Formula	Symmetry	lab value	Functional	V/N [Å³ per atom]
ordered Cs0.5Rb0.5TlTe2	I422	-	r2SCAN+rVV10	38.0
BaTe	P-3m1	BaTe (Fm-3m): volume = 42.62 Å³/atom (diffraction)	r2SCAN+rVV10	43.1
CuCd2GaS4	P2	-	r2SCAN meta-GGA	21.8
antifluorite sodium oxide	-	volume = 14.25 Å³/atom (diffraction)	r2SCAN meta-GGA	13.8
CuMo2O6	P-1	-	r2SCAN meta-GGA	14.1
lutetium molybdenum oxide Lu2MoO6	P321	-	r2SCAN+U	12.8
Bi2Hf46O94(O2)	Imm2	-	r2SCAN meta-GGA	11.3
lanthanum iridium indium nitride LaIr2InN	Cmcm	-	r2SCAN meta-GGA	18.6
zinc tantalum nitride ZnTaN2	R3m	-	r2SCAN meta-GGA	11.2
Cs3LiMgGaAs3	Aem2	-	HSE06+D3	27.7
L12 ScGa3	-	volume = 17.17 Å³/atom (diffraction)	r2SCAN meta-GGA	16.9
Mn2Fe intermetallic	I4/mmm	-	r2SCAN meta-GGA	13.5
yttrium bismuth nitride Y3BiN2	Immm	-	r2SCAN meta-GGA	20.5
YGeTe3	P-31m	-	r2SCAN meta-GGA	35.5
Cd4S3Br2	I-4m2	-	r2SCAN+rVV10	27.6
cesium gold iodide Cs4AuI3	P4/mmm	-	r2SCAN+rVV10	44.8